- HfRu3B (Pm-3m): MS2 volume per atom 13.5 Å^3/atom
- L12 ZrRh3 (No. 221), +1.2% biaxial strain in the (111) plane: r²SCAN volume per atom 15.4 Å^3/atom; vs measured: unstrained ZrRh3 (Pm-3m): volume 15.14 Å³/atom (diffraction)
- TaSbV2O10 (No. 38): r²SCAN volume per atom 15.2 Å^3/atom
- ordered PdIn0.5Al0.5 (No. 123): LDA volume per atom 15.2 Å^3/atom
- BaAu2Al3 (No. 191): r²SCAN volume per atom 21.2 Å^3/atom
- Ba4SbTe2Cl (I4/mmm): PET-MAD-S 1.6 (machine-learned potential) volume per atom 42.4 Å^3/atom
- ZrNi6Al (No. 123), -3% biaxial strain in the (110) plane: HSE volume per atom 11.4 Å^3/atom
- Cd4HgSSeTe3 (No. 8): Stillinger-Weber (force field) volume per atom 30.6 Å^3/atom